Calculated properties

GeSi$_3$O$_8$ (C2/m), (001) biaxial strain, ε = -2.4% by rigid-ion Morse (force field) -> volume 8.4 Å³ per atom
VMoN$_2$ (P4/mmm), at 10 GPa by PET-OMAD-S (machine-learned potential) -> volume 9.0 Å³ per atom
Hf$_2$TaC$_3$ (Immm) by PBE -> volume 12.1 Å³ per atom
zirconium disulfide (ZrS$_2$) (P2$_1$/c) by PBEsol -> volume 19.9 Å³ per atom
NbScPSe$_2$ (R3m) by optB88-vdW -> volume 21.1 Å³ per atom
dihafnium silicide (Hf$_2$Si) (I4/mcm) by PET-OMat-S (machine-learned potential) -> volume 18.7 Å³ per atom
GaInTe$_3$ (R32) by PBEsol -> volume 29.6 Å³ per atom
NbTa$_4$C$_5$ (R$\bar{3}$m) by PET-OMat-S (machine-learned potential) -> volume 11.3 Å³ per atom
tantala (Ta$_2$O$_5$) (Cmmm) by PET-OMat-S+D3(BJ) (machine-learned potential) -> volume 14.0 Å³ per atom; vs measured: Ta2O5 (Pmmm): volume = 12.73 Å³/atom (diffraction)
AlGa$_2$In$_2$As$_5$ (R3m), uniaxial strain ∥ [1$\bar{1}$00]: +2% by PBE -> volume 26.3 Å³ per atom
InAl2Sb3 (I-4m2) by PBEsol -> volume 31.0 Å³ per atom
TaWS$_3$Se (P3m1) by PBE+D3(BJ) -> volume 18.7 Å³ per atom
CoFeB (Ima2) by PBE -> volume 8.9 Å³ per atom
SnMgO2 (P4mm) by optB88-vdW -> volume 17.7 Å³ per atom
Co$_4$SiGe (P$\bar{6}$m2) by RPBE -> volume 11.4 Å³ per atom
RuTa$_3$C$_2$ (P6$_3$/mmc) by PBE -> volume 13.0 Å³ per atom